Simulation summary

cubic Rb₂SiF₆ [Fm3̄m, no. 225], +1% strain applied along the [001] axis / PBE / electron effective mass 0.55 electron masses
rock-salt TiC [Fm3̄m, no. 225], +1% (111) biaxial strain / MEAM (force field) (remark: without LO-TO splitting) / highest zone-center phonon 697 cm⁻¹
monoclinic In₂Ga₃B₃N₈ [Pm, no. 6] / PBEsol / electron effective mass 0.26 electron masses
rhombohedral Lu₄PtAuAg₂ intermetallic [R3̄m, no. 166] / r2SCAN (remark: doubtful: it includes the strain energy of another functional's geometry) / formation energy -0.79 eV per atom
hexagonal indium nitride (InN) [P6₃/mmc, no. 194] / PET-MAD-S 1.6 (machine-learned potential) / formation energy 0.23 eV per atom; vs expt.: InN (P63mc): formation enthalpy -4.8 kcal/mol (298 K)
HfV2Si3C6 [P31m] / SCAN / density of states within about 0.4 eV of the Fermi level 0.418 states/eV per atom
hexagonal CoAg intermetallic [P6̄m2, no. 187] / PBE / volume 14.7 Å³ per atom
rhombohedral silver chromium sulfide (AgCrS₂) [R3m, no. 160] / PW91 / magnetic moment 0.75 μB per atom
orthorhombic ordered Nb₀.₅Ta₀.₅Al₃ [Cmmm, no. 65] / MACE-MPA-0 (machine-learned potential) / bulk modulus 161 GPa
monoclinic SnSiGe [Cm, no. 8], +1.6% (100) biaxial strain / SevenNet-l3i5 (machine-learned potential) (remark: without LO-TO splitting) / highest zone-center phonon 344 cm⁻¹
GePb3C3Sn [Pmm2], -2.25% uniaxial strain along [100], other dimensions held / PBEsol / density of states within about 0.2 eV of the Fermi level 0.197 states/eV per atom
monoclinic ordered PdGe₀.₅Si₀.₅ [P2₁, no. 4], -0.8% (001) biaxial strain / PBEsol / density of states within about 0.2 eV of the Fermi level 0.290 states/eV per atom / energy relative to the unstrained cell 0.682 meV/atom / mean in-plane stress, positive in tension -0.951 GPa
tetragonal ordered CdS₀.₅Se₀.₅ [P4̄m2, no. 115], +2.4% shear deformation between [100] and [001] / Stillinger-Weber (force field) / lowest optical phonon at the zone centre (negative if imaginary) 118.0 cm⁻¹
trigonal titanium molybdenum nitride (TiMo₃N₄) [P3̄m1, no. 164] / MACE-MPA-0 (machine-learned potential) / elastic constant C44 160.4 GPa / Poisson's ratio (Hill average) 0.301 / longitudinal speed of sound in a polycrystal 8.820 km/s / transverse speed of sound in a polycrystal 4.703 km/s / elastic Debye temperature 727.4 K
rhombohedral TlBiSeTe [R3m, no. 160], -1% (0001) biaxial strain / PBEsol / strain normal to the (0001) plane 1.212 %
open-framework Si (Si24) [Cmcm], at 2 GPa / GLLB-SC / electron effective mass 0.30 electron masses; vs expt.: Si (phase not stated) at ambient pressure: electron mass 0.19 m_e (smallest effective mass)
zirconium molybdenum sulfide (ZrMoS₄), free-standing 2D crystal, ε_biax = +1% in plane / PBE / energy relative to the unstrained cell 2.792 meV/atom / mean in-plane stress, positive in tension 1.220 N/m
SiGe2N4 [P21/m], +2% biaxial strain in the (010) plane / HSE06@PBE / calculated band gap 3.95 eV
LaAl2N3 [P-3m1] / PET-OMAD-S (machine-learned potential) / shear modulus (Hill average) 60.92 GPa / Young's modulus (Hill average) 163.9 GPa / elastic constant C11 222.5 GPa / elastic constant C12 138.4 GPa / elastic constant C13 124.7 GPa / elastic constant C33 414.2 GPa
tetragonal Fe₄Co₃Ni intermetallic [P4/mmm, no. 123], P4/mmm site ordering, fraction of unlike pairs = 50% / PET-OMat-S (machine-learned potential) / energy relative to the Im-3m order -0.938 meV/atom
TbAu2In [Fm-3m] / LDA / magnetic moment 1.48 μB per atom
InGaNAs [P3m1], +2% biaxial strain in the (0001) plane / PBEsol / volume 19.3 Å³ per atom
SnPtS2Se2 [C2/m] / PBE+D3(BJ) / density of states within about 0.2 eV of the Fermi level 0.061 states/eV per atom
HgInGaS4 [Aem2] / PBEsol / volume 23.4 Å³ per atom
cubic cesium manganese chloride (Cs₂MnCl₆) [Fm3̄m, no. 225] / PBEsol / shear modulus (Hill average) 6.63 GPa / Young's modulus (Hill average) 16.84 GPa / elastic constant C11 19.16 GPa / elastic constant C12 8.73 GPa / elastic constant C44 7.79 GPa / largest spin moment on one atom 2.833 μB
trigonal ordered MoSSe₀.₂₅Te₀.₇₅ [P3m1, no. 156], +1.5% shear deformation between [112̄0] and [11̄00] / MACE-MPA-0+D3(BJ) (machine-learned potential) / energy relative to the unstrained cell 1.010 meV/atom / shear stress 1.071 GPa
rock-salt SiC [Fm3̄m, no. 225] / PBE / volume 8.3 Å³ per atom; vs expt.: SiC (R3m): volume 10.33 Å³/atom (diffraction)
trigonal PbSi₃C₂Ge₂ [P3m1, no. 156] / r2SCAN+rVV10 / volume 16.4 Å³ per atom
trigonal sodium iron titanium fluoride (NaFeTiF₆) [P321, no. 150] / PBE+U / lattice constant a 9.212 Å / lattice constant c 4.754 Å
trigonal chromium nickel selenide (CrNiSe₂) [P3̄m1, no. 164] / PBEsol / density of states within about 0.2 eV of the Fermi level 0.627 states/eV per atom / mean Fermi velocity 3.324 10⁵ m/s / spin polarisation near the Fermi level 53.01 % / largest spin moment on one atom 2.723 μB
trigonal ordered In₀.₅Ga₀.₅N [P3m1, no. 156], +1.5% (0001) biaxial strain / PBEsol / volume 13.8 Å³ per atom
orthorhombic CuInSTe [I2₁2₁2₁, no. 24] / PBE / volume 26.3 Å³ per atom